Ta2WRu (space group No. 123), +3% uniaxial strain along [110]
functional: GGA-PBEsol
cell volume per atom: 16.2 Å^3/atom

LaBiAl2O6 (space group No. 155)
functional: r2SCAN+D3(BJ)-ATM
cell volume per atom: 10.8 Å^3/atom

sodium potassium niobate (space group No. 160)
functional: SevenNet-0 (machine-learned potential)
cell volume per atom: 13.4 Å^3/atom

cubic PbHfO3 (space group Pm-3m)
functional: GGA-PBEsol
cell volume per atom: 13.9 Å^3/atom
experiment: PbHfO3 (Pbam): volume 14.12 Å³/atom (diffraction)

Nb2S5 (space group No. 12)
functional: GGA-PBEsol
cell volume per atom: 24.4 Å^3/atom

AgMg2GaSe4 (space group No. 31), +2.4% biaxial strain in the (010) plane
functional: DFT-LDA
cell volume per atom: 25.6 Å^3/atom

InScAl2N4 (space group No. 25)
functional: PET-OMAD-S (machine-learned potential)
cell volume per atom: 11.8 Å^3/atom

Al4PAs2Sb (space group No. 25), +1% biaxial strain in the (001) plane
functional: r²SCAN
cell volume per atom: 24.0 Å^3/atom

Sc2InAl2N5 (space group No. 71), +1.5% uniaxial strain along [100]
functional: GGA-PBEsol
cell volume per atom: 10.6 Å^3/atom

Sc2In2AlN5 (space group No. 12)
functional: GGA-PBEsol
cell volume per atom: 11.2 Å^3/atom

CdBe2Ge2 (space group No. 129)
functional: PET-MAD-S 1.6 (machine-learned potential)
cell volume per atom: 15.5 Å^3/atom

scandium(III) oxide (space group No. 160), +2.4% uniaxial strain along [11-20]
functional: GGA-PBEsol
cell volume per atom: 12.1 Å^3/atom
experiment: unstrained Sc2O3 (Ia-3): volume 11.89 Å³/atom (296 K, diffraction)

FePd3B2 (space group No. 42)
functional: SevenNet-l3i5 (machine-learned potential)
remark: not the ground state
cell volume per atom: 11.4 Å^3/atom

ordered Hg0.5Zn0.5Se (space group No. 160), +0.8% biaxial strain in the (11-20) plane
functional: PET-MAD-S 1.6 (machine-learned potential)
cell volume per atom: 26.3 Å^3/atom

simple cubic germanium
functional: revPBE
cell volume per atom: 20.2 Å^3/atom
experiment: Ge (Fd-3m): volume 22.63 Å³/atom (diffraction)

Ta2MoGeSi5 (space group No. 8)
functional: GGA-PBE
cell volume per atom: 14.6 Å^3/atom

Sc2InN3 (space group No. 71)
functional: SevenNet-l3i5 (machine-learned potential)
cell volume per atom: 12.1 Å^3/atom

KSn2Cl5 (space group No. 140), at 4 GPa
functional: GGA-PBEsol
cell volume per atom: 22.8 Å^3/atom

RuCuAl (space group No. 216)
functional: r²SCAN
cell volume per atom: 15.8 Å^3/atom

Cr3SnO (space group No. 115)
functional: PET-OMat-S (machine-learned potential)
remark: doubtful
cell volume per atom: 16.5 Å^3/atom

Ga5AsSb4 (space group Imm2), -0.75% uniaxial strain along [100]
functional: GGA-PBE
cell volume per atom: 28.6 Å^3/atom

elemental bismuth-IV (space group No. 64)
functional: GGA-PBEsol
cell volume per atom: 30.9 Å^3/atom
experiment: Bi (R-3m): volume 35.38 Å³/atom (diffraction)

beta-tritin tetranitride (space group No. 176)
functional: GGA-PBEsol
cell volume per atom: 16.6 Å^3/atom

Sn2SSe3 (space group P-3m1), +1% uniaxial strain along [1-100]
functional: PBE+D3(BJ)
cell volume per atom: 24.9 Å^3/atom